Simulation summary

| formula | space group | system | theory | result | expt. |
|---|---|---|---|---|---|
| wolframite-type ScTaO₄ | - | - | DFT-r2SCAN | density ρ 6.89 g/cm3; ΔE vs. competing phases -71 meV/atom; cohesive energy 7.37 eV atom⁻¹ | - |
| Ir4Ge3Sb6Se3 | R-3 | - | r2SCAN+rVV10 | ΔH_f -0.40 eV atom⁻¹ | - |
| Ag3Zn | P63/mmc | (20-21) surface | DFT-r2SCAN | vacuum work function 4.35 eV | - |
| Ge₆SiO₈ | F4̄3m, no. 216 | - | DFT-r2SCAN | modulus of rigidity 24 GPa; Young's modulus (Y) 61 GPa | - |
| MgIn₄Te₄ | R3̄m, no. 166 | - | r2SCAN+rVV10 | density ρ 5.70 g/cm3; ΔE vs. competing phases 78 meV/atom; cohesive energy 2.94 eV atom⁻¹; DOS at the Fermi level 0.09 per eV per atom | - |
| famatinite-type In3GaAs4 | I-42m | - | HSE06+D3 | calculated minimum direct energy gap 0.78 eV; calculated band gap in the presence of spin-orbit coupling 0.66 eV; density ρ 5.72 g/cm3; ΔE vs. competing phases 9 meV/atom | In0.75Ga0.25As (alloy, F-43m): band gap 0.57 eV (12 K, band-to-band photoluminescence peak); In3GaAs4 (alloy, F-43m): band gap 0.57 eV (13 K, photoluminescence) |
| Sm2Ru2Sn | C2/c | (11-1) surface | RPBE | N adsorption energy (RPBE) -0.73 eV | - |
| SrSiO₂(OH)₂ | P2₁2₁2₁, no. 19 | face: (1 0 0) | a search for surface states (r2SCAN) | calculated energy range of the band gap covered by surface states 0.89 eV; calculated intrusion of filled surface bands into the bulk gap 0.70 eV; calculated extent of unoccupied surface states into the band gap 0.19 eV | - |